{"formula": "orthorhombic CoCdF4", "sg": "Cmmm, orthorhombic", "case": "spin-polarized, FM", "xc": "GGA-PBEsol", "cell length a [Å]": 6.921, "b-axis length [Å]": 6.946, "unit cell dimension c [Å]": 3.317, "crystal density [g/cc]": 5.152, "average nearest-neighbour interatomic distance [Å]": 2.051}
{"formula": "CsCu2Cl3", "sg": "Cmcm", "experimental value": "a = 9.498, b = 11.887, c = 5.594 Å (diffraction, on the paper's own axes)", "xc": "r²SCAN", "cell length a [Å]": 9.812, "b-axis length [Å]": 12.21, "unit cell dimension c [Å]": 5.262, "crystal density [g/cc]": 3.859, "average nearest-neighbour interatomic distance [Å]": 2.509, "shortest Cs nearest-neighbour distance [Å]": 3.502}
{"formula": "trigonal SnSi7C8", "sg": "P3m1, trigonal", "xc": "GGA-PBE", "cell length a [Å]": 3.156, "unit cell dimension c [Å]": 20.75, "crystal density [g/cc]": 3.818, "average nearest-neighbour interatomic distance [Å]": 1.905}
{"formula": "orthorhombic Al4MoNb", "sg": "F222, orthorhombic", "case": "P = 5 GPa", "xc": "GGA-PBE", "cell length a [Å]": 4.980, "b-axis length [Å]": 8.296, "unit cell dimension c [Å]": 9.043, "crystal density [g/cc]": 5.276, "average nearest-neighbour interatomic distance [Å]": 2.671, "shortest Mo nearest-neighbour distance [Å]": 2.671}